Measurements on Mo (Im-3m) find a work function of 4.55 eV (zero-temperature intercept of linear fit in T). With RPBE on rescaled PBEsol geometries, we obtain for the (433) surface of Mo (space group Im-3m) (unreconstructed, vicinal to (211)) (remark: not checked against measurements) a work function of 3.77 eV. As measured, VSi2 (P6222) has a work function of 3.2 eV (298 K). With rev-vdW-DF2, we obtain for a (0001) slab of VSi₂ (space group P6₂22, hexagonal) (remark: not checked against measurements) a work function of 4.37 eV. Calculations on Ru(0001) under 3% of biaxial tension with r2SCAN+rVV10 yield a work function of 4.99 eV. With rev-vdW-DF2, we obtain for a (100) slab of RuAl (space group Pm3̄m, cubic) (outer planes as cut: Al/Ru/Al/Ru at depths of 0.0/1.5/3.0/4.5 Å) (remark: not checked against measurements) a work function of 3.35 eV. Measurements on Cu (Fm-3m) find a work function of 4.65 eV (clean metal electrode). With DFT (PBEsol), we obtain for a (557) slab of Cu (space group Fm3̄m, cubic) (unreconstructed, vicinal to (111)) (remark: not checked against measurements) a work function of 4.77 eV. When WSi2 (I4/mmm) is measured, the work function is 4.7 eV (300 K). Calculations on a (001) slab of WSi₂ (space group I4/mmm, tetragonal) (outer planes as cut: Si/Si/W/Si at depths of 0.0/1.3/2.6/3.9 Å, axes: 3.2 × 3.2 × 7.9 Å) with rev-vdW-DF2 (remark: not checked against measurements) yield a work function of 5.29 eV. Calculations on a (110) slab of Rh₂Si (space group Pnma, orthorhombic) (outer planes as cut: Si/Si/Rh/Rh at depths of 0.0/0.2/0.4/0.8 Å, axes: 5.5 × 3.9 × 7.4 Å) with rev-vdW-DF2 (remark: not checked against measurements) yield a work function of 4.85 eV. Experimentally, IrSi (Pnma) has a work function of 5.08 eV (photoemission in UHV). Calculations on the (101) surface of IrSi (space group Pnma) (outer planes as cut: Ir2/Si/Si/Si at depths of 0.0/0.2/0.7/1.7 Å, axes: 5.6 × 3.3 × 6.3 Å) with r2SCAN+rVV10//rev-vdW-DF2 (remark: not checked against measurements) yield a work function of 4.75 eV. In the lab, Al3Ta (phase not stated) shows a work function of 3 eV (1500 K, approximate). With r2SCAN+rVV10//rev-vdW-DF2, we obtain for a (112) slab of Al₃Ta (space group I4/mmm, tetragonal) (axes: 3.8 × 3.8 × 8.6 Å) (remark: not checked against measurements) a work function of 4.43 eV. Calculations on the (210) surface of PdAl (space group P213) (outer planes as cut: AlPd/Pd/Al/Al at depths of 0.0/0.2/0.3/0.4 Å) with RPBE//rev-vdW-DF2 (remark: not checked against measurements) yield a work function of 4.54 eV. Calculations on the (211) surface of Mo3Al (space group Pm-3n) (outer planes as cut: Al2Mo2/Mo2/Mo2/Al2Mo2 at depths of 0.0/0.5/1.5/2.0 Å) with r2SCAN+rVV10//rev-vdW-DF2 (remark: not checked against measurements) yield a work function of 3.98 eV. In experiments on Co (phase not stated), the work function is 5 eV (clean surface in vacuum). Calculations on the (11-24) surface of Co (space group P63/mmc) (unreconstructed, vicinal to (0001)) with RPBE on rescaled PBEsol geometries (remark: not checked against measurements) yield a work function of 4.11 eV.